Calculated properties

Crystal	Space group	Method	Remark	Result	measured
SmMn2SiC	Cmcm	PBE	4f moments left out	largest atomic magnetic moment 1.23 Bohr magnetons; spontaneous magnetization 0.45 T; unsigned degree of spin polarisation at E$_F$ 2 %; E(lowest non-FM order) − E(FM) 14 meV per magnetic atom	-
NiAg$_2$O$_2$	P$\bar{3}$1m, trigonal	r2SCAN	-	volume 12.5 Å³ per atom	NiAg2O2 (R-3m): volume = 11.82 Å³/atom (diffraction)
HfRu11	P-62m	r2SCAN	-	heat of formation -0.03 eV per atom	-
V3W2Os3	Pm	the learned potential PET-OMATPES, at its own relaxed structure and not DFT's	-	atomic volume predicted by a machine-learning interatomic potential 14.37 Å³ per atom; formation energy calculated with a machine-learned force field (MLFF) -0.208 eV per atom; machine-learning force field (MLFF) energy above rival phases 42 meV atom⁻¹	-
lithium nickel oxide (LiNiO$_2$)	Imma, orthorhombic	r2SCAN	-	volume 8.3 Å³ per atom	-
CrGdSrO$_4$	C2/m, monoclinic	r²SCAN+U	-	ρ 6.68 g/cc; E$_{hull}$ (compound itself excluded from the hull) 5 meV atom⁻¹	-
NiMg$_3$As$_2$	P$\bar{3}$m1, trigonal	r2SCAN	-	ρ 4.43 g/cc; E$_{hull}$ (compound itself excluded from the hull) 380 meV atom⁻¹; cohesive energy 2.87 eV per atom	-
Na2VO3	Pnma	r²SCAN+U	the magnetic order is undecided	magnetic moment per atom 0.17 μB/atom	-